Pd₄Ca₂SiGeSb₂ (space group Amm2, No. 38) by PBEsol => formation energy -0.7 eV per atom
CaBr₃ (space group P-1, No. 2), constrained to the SrBr₃ lattice by PBEsol => lowest optical phonon at the zone centre (negative if imaginary) 36.64 cm⁻¹, mean electronic relative permittivity 4.404, long-wavelength refractive index (mean over directions) 2.099
Al₂ScSr (space group Amm2, No. 38) by HSE06 => density of states within about 0.2 eV of the Fermi level 0.340 states/eV per atom, mean Fermi velocity 4.641 10⁵ m/s, shear modulus (Hill average) 32.35 GPa, Young's modulus (Hill average) 77.33 GPa, Poisson's ratio (Hill average) 0.195, longitudinal speed of sound in a polycrystal 5.301 km/s
Sn₄Ni₃ (space group C2/m, No. 12) by r²SCAN => density of states within about 0.2 eV of the Fermi level 0.397 states/eV per atom
Sn₃SiGe₄ (space group Cm, No. 8), -3% uniaxial strain parallel to [001] by r²SCAN => volume 27 Å³ per atom
AlZnNi₃Y (space group P2/m, No. 10), constrained to the CaNi₃ZnAl lattice by r²SCAN => electron-phonon coupling constant λ 0.319, electrons' mean free path at 300 K 7.789 nm
ZnBeSe₂ (space group Pmc2₁, No. 26) by PBEsol (remark: without LO-TO splitting) => highest zone-center phonon 524 cm⁻¹
Al₂In₂NP₃ (space group Pmm2, No. 25) by rVV10 (remark: doubtful: the gap is so narrow that the bands may be crossed or inverted) => computed band gap 0.1 eV
GaTa₂C MAX phase (space group P6₃/mmc, No. 194), under biaxial strain of +2.4% in the (0001) plane, other dimensions fixed by MS-PBEl => density of states within about 0.2 eV of the Fermi level 0.408 states/eV per atom, energy relative to the unstrained cell 23.36 meV/atom, mean in-plane stress, positive in tension 10.13 GPa
ZnCdMg₂S₄ (space group Cm, No. 8) by SevenNet-0 (machine-learned potential) => elastic Debye temperature 302.9 K
Cu₂Ge₄Sb₅As (space group Cm, No. 8) by HSE06 => formation energy 0.0 eV per atom
ThHfCl₈ (space group I-4m2, No. 119), (110) plane strained biaxially by +1% by r²SCAN => lattice constant a 8.241 Å, lattice constant c 7.526 Å, density 4.512 g/cm³, mean distance to the nearest neighbour 2.597 Å, shortest distance from Hf to its first shell of neighbours 2.505 Å, longest distance from Hf to its first shell of neighbours 2.783 Å
Sn₄ScZrY₂ (space group Cm, No. 8) by vdW-DF-cx => density of states within about 0.4 eV of the Fermi level 0.512 states/eV per atom, energy of mixing from YScSn2 and YZrSn2 in the Amm2 structure -2.228 meV/atom
IrCoGe₂ (space group Pmn2₁, No. 31), +2% axial strain along [010] at fixed cross-section by r²SCAN => mean distance to the nearest neighbour 2.414 Å, shortest distance from Ir to its first shell of neighbours 2.421 Å, longest distance from Ir to its first shell of neighbours 3.092 Å
PdLa₃Ba (space group I4mm, No. 107) by r²SCAN => density of states within about 0.2 eV of the Fermi level 1.844 states/eV per atom, Drude plasma energy (mean over directions) 2.525 eV, Drude plasma energy (in the basal plane) 2.610 eV, Drude plasma energy (along c) 2.345 eV, resistivity times mean free path, ρλ (mean over directions) 19.67 10⁻¹⁶ Ω m², resistivity times mean free path, ρλ (in the basal plane) 18.50 10⁻¹⁶ Ω m²
InAt₃ (space group C2/m, No. 12) by r2SCAN+D3(BJ) => hole mass (harmonic mean over directions) 0.960 m_e
CuMgAs (space group P6₃/mmc, No. 194) by PBEsol (remark: without LO-TO splitting) => highest zone-center phonon 275 cm⁻¹
Rb3ClBr2 (space group P-3m1), at 0.5 GPa by LDA => volume 35 Å³ per atom
Sn₂HfGeO₈ (space group Cmm2, No. 35) by PBEsol => formation energy -2.2 eV per atom
tetragonal perovskite strontium hafnate, (110) plane strained biaxially by +1.5% by PBEsol (remark: without LO-TO splitting) => highest zone-center phonon 794 cm⁻¹
CdRbSbCl₆ (space group P312, No. 149) by PBEsol => mean electronic relative permittivity 3.170, long-wavelength refractive index (mean over directions) 1.781, birefringence (extraordinary less ordinary index) -0.188
ZrGe2O6 (space group P-31m) by r2SCAN+D3(BJ)-ATM => static dielectric constant 20
Ru₃V (space group Pm-3m, No. 221) by PBEsol (remark: doubtful: the k-mesh, or the interpolation on it, may be too coarse; without LO-TO splitting) => highest zone-center phonon 204 cm⁻¹
ferroelectric lithium tantalate (space group R3c, No. 161), +3% axial strain along [0001] at fixed cross-section by r²SCAN (remark: without LO-TO splitting) => highest zone-center phonon 900 cm⁻¹
W4Si3Ge (space group C2/m) by LDA (remark: doubtful: it includes the strain energy of another functional's geometry) => formation energy 0.0 eV per atom
gamma-MgH2 (space group Pbcn), started as Pbcn by r²SCAN (remark: without LO-TO splitting) => highest zone-center phonon 1507 cm⁻¹
Ga₂Co (space group P4/mmm, No. 123) by r2SCAN+rVV10 => density of states within about 0.2 eV of the Fermi level 0.503 states/eV per atom, mean Fermi velocity 5.612 10⁵ m/s, Drude plasma energy (mean over directions) 5.989 eV, Drude plasma energy (in the basal plane) 6.486 eV, Drude plasma energy (along c) 4.844 eV, resistivity times mean free path, ρλ (mean over directions) 9.255 10⁻¹⁶ Ω m²
NaSrInF6 (space group P312), on the lattice of NaSrGaF6 by HSE06 => lowest optical phonon at the zone centre (negative if imaginary) 46.03 cm⁻¹
Mg4CuAl (space group I422) by HSE06 => density of states within about 0.2 eV of the Fermi level 0.355 states/eV per atom
Rh (space group P63/mmc) by r²SCAN => volume 14 Å³ per atom; vs experiment: Rh (Fm-3m): volume = 13.75 Å³/atom (diffraction)
Al₅AsSb₄ (space group R3m, No. 160), [0001]–[11-20] shear strain: +1.5% by r²SCAN (remark: without LO-TO splitting) => highest zone-center phonon 359 cm⁻¹
Ga₂Pd₂Lu (space group I4/mmm, No. 139) by PBEsol => lowest optical phonon at the zone centre (negative if imaginary) 80.50 cm⁻¹